Computed values

As measured, C2HgN2 (I-42d) at ambient pressure has a highest zone-centre phonon of 2194 cm⁻¹ (infrared spectroscopy). Within PET-OMAD-S+D3(BJ) (machine-learned potential), C2HgN2 in No. 122 (1 GPa) (remark: without LO-TO splitting) is found to have a highest-frequency Γ mode without LO–TO splitting of 2235 1/cm.